trigonal MgCdTe$_{2}$ (11-20) (P3m1) (6.8 Å thick) was studied in DFT (LDA), where its calculated smallest valence-to-conduction band gap at the same k-point equals 2.139 eV.
Within revPBE+D3, trigonal MgZnSe$_{2}$ (11-20) (P3m1) (6.2 Å thick) is found to have a calculated smallest valence-to-conduction band gap at the same k-point of 2.461 eV.
A sheet of beta-GaSe (P63/mmc) (2 layers) was studied in PBE+D4, where its calculated smallest valence-to-conduction band gap at the same k-point equals 1.519 eV. In the lab, bulk GaSe (P63/mmc) shows a smallest direct gap of 1.97 eV (powder, diffuse reflectance).
Within vdW-DF-C09, rutile hafnia (001) (19.4 Å thick) is found to have a calculated smallest valence-to-conduction band gap at the same k-point of 3.623 eV. Experiment gives bulk HfO2 (phase not stated) a smallest direct gap of 5.9 eV.
Within HSE06@PBE, monoclinic Bi$_{3}$SbTe$_{6}$ (Pm) is found to have a calculated smallest valence-to-conduction band gap at the same k-point of 0.461 eV.
orthorhombic Ba$_{3}$P$_{4}$ (Fdd2) was studied in HSE06@PBE, where its calculated smallest valence-to-conduction band gap at the same k-point equals 1.081 eV.
Within rev-vdW-DF2, a two-dimensional structure of rhombohedral GeBi$_{2}$Te$_{4}$ (R-3m) (layer count 2) is found to have a calculated smallest valence-to-conduction band gap at the same k-point of 0.621 eV. In the lab, bulk GeBi2Te4 (R-3m) shows a band gap of 0.2 eV.
Within DFT-PBE, trigonal strontium cerate (11-20) (P3m1) (9.6 Å thick) is found to have a calculated smallest valence-to-conduction band gap at the same k-point of 1.809 eV.
Within HSE06@PBE, the (001) surface of AlTaO4 (P2/c) (9.8 Å film) is found to have a calculated smallest valence-to-conduction band gap at the same k-point of 4.884 eV.
A two-dimensional structure of trigonal GeSSe (P3m1) (layer count 3) was studied in hybrid DFT (HSE06) (remark: doubtful: the step to a band edge, which was taken from another method's bands, may not hold here), where its calculated smallest valence-to-conduction band gap at the same k-point equals 1.070 eV.
Within HSE06@PBE, monoclinic InGa$_{3}$N$_{4}$ (Cm) is found to have a calculated smallest valence-to-conduction band gap at the same k-point of 2.182 eV. Experiment gives In0.25Ga0.75N (alloy, wurtzite, P63mc) a band gap of 2.71 eV (film, spectroscopic ellipsometry).
Within DFT-PBE, matlockite-type SrFBr (100) (P4/nmm) (10.5 Å thick) is found to have a calculated smallest valence-to-conduction band gap at the same k-point of 4.319 eV.
A (10-10) film of ZnS (about 10 Å thick, with Se for the outermost S) was studied in HSE06@PBE, where its calculated smallest valence-to-conduction band gap at the same k-point equals 2.757 eV.
Within DFT-PBEsol, m-zirconium dioxide (010) (5.2 Å thick) is found to have a calculated smallest valence-to-conduction band gap at the same k-point of 2.240 eV. When bulk ZrO2 (monoclinic, P21/c) is measured, the smallest direct gap is 5.3 eV (electron energy loss spectroscopy).
orthorhombic bismuth(III) selenide (001) (Pnma) (11.4 Å thick) was studied in HSE06@PBE, where its calculated smallest valence-to-conduction band gap at the same k-point equals 1.773 eV. When bulk Bi2Se3 (tetradymite, R-3m) is measured, the band gap is 0.27 eV (298 K).
Within hybrid DFT (HSE06), a (001) film of Al2Si2O7 (about 9 Å thick (on the ordered crystal's own axes)) is found to have a calculated smallest valence-to-conduction band gap at the same k-point of 6.593 eV.
Within DFT-PBE, orthorhombic palladium disulfide (010) (Pbca) (5.6 Å thick) is found to have a calculated smallest valence-to-conduction band gap at the same k-point of 0.828 eV.
trigonal AlIn$_{5}$N$_{6}$ (10-10) (P31m) (10.5 Å thick) was studied in HSE06@PBE, where its calculated smallest valence-to-conduction band gap at the same k-point equals 1.340 eV.
Within DFT-PBEsol, the (010) surface of alpha-PbF2 (Pnma) (3.9 Å film) is found to have a calculated smallest valence-to-conduction band gap at the same k-point of 4.553 eV. In the lab, bulk PbF2 (CaF2 type, Fm-3m) shows a band gap of 5.0 eV (approximate).
Within HSE06@PBE, the (0001) surface of corundum-type In2O3 (R-3c) (9.8 Å film) is found to have a calculated smallest valence-to-conduction band gap at the same k-point of 2.650 eV. Experimentally, bulk In2O3 (Ia-3) has an optical gap of 3.7 eV.
A two-dimensional structure of rhombohedral antimony triselenide (R-3m) (layer count 2) was studied in r²SCAN+D4, where its calculated smallest valence-to-conduction band gap at the same k-point equals 0.514 eV. Measurements on bulk Sb2Se3 (phase not stated) find a smallest direct gap of 1.17 eV (polycrystal, stoichiometric).
Within hybrid DFT (HSE06), the (110) surface of ZnTe (F-43m) (8.6 Å film) is found to have a calculated smallest valence-to-conduction band gap at the same k-point of 2.727 eV. Experimentally, bulk ZnTe (sphalerite, F-43m) has a band gap of 2.25 eV (at Γ).
A sheet of Al2SeS (R3m) (2 layers) was studied in r²SCAN+D4, where its calculated smallest valence-to-conduction band gap at the same k-point equals 2.895 eV.
Within optB86b-vdW, WMoS3Se (Pm) is found to have a calculated smallest valence-to-conduction band gap at the same k-point of 1.450 eV.
The (11-20) surface of LaYS3 (P3m1) (9.0 Å film) was studied in DFT-PBEsol, where its calculated smallest valence-to-conduction band gap at the same k-point equals 2.267 eV. Measurements on bulk LaYS3 (P21/m) find a band gap of 2.0 eV (at an unstated temperature).
Within DFT-PBE, cinnabar-type HgSe (P3121) is found to have a calculated smallest valence-to-conduction band gap at the same k-point of 0.706 eV. As measured, HgSe (F-43m) has a band gap of 0.0 eV (zero-gap material).
A two-dimensional structure of CdI2-type nickel dioxide (thickness 1 layer) was studied in r²SCAN+rVV10, where its calculated smallest valence-to-conduction band gap at the same k-point equals 2.075 eV.
Within HSE06@PBE, tetragonal GeSi$_{5}$ (100) (I-4m2) (H-capped slab of thickness 5.9 Å) is found to have a calculated smallest valence-to-conduction band gap at the same k-point of 2.201 eV.
orthorhombic titania (010) (Pnma) (7.4 Å thick) was studied in RPBE+U, where its calculated smallest valence-to-conduction band gap at the same k-point equals 3.974 eV. Experiment gives bulk TiO2 (anatase, I41/amd) a smallest direct gap of 3.98 eV (experiment quoted from earlier work).
rhombohedral ScCdInO$_{4}$ (11-20) (R3m) (3.4 Å thick) was studied in PBE0+D3(BJ)-ATM, where its calculated smallest valence-to-conduction band gap at the same k-point equals 4.289 eV.
marcasite FeTe2 (Pnnm) was studied in DFT (r2SCAN), where its calculated smallest valence-to-conduction band gap at the same k-point equals 0.831 eV.
tetragonal HgMg$_{4}$Te$_{5}$ (I-4) was studied in DFT (r2SCAN), where its calculated smallest valence-to-conduction band gap at the same k-point equals 2.174 eV.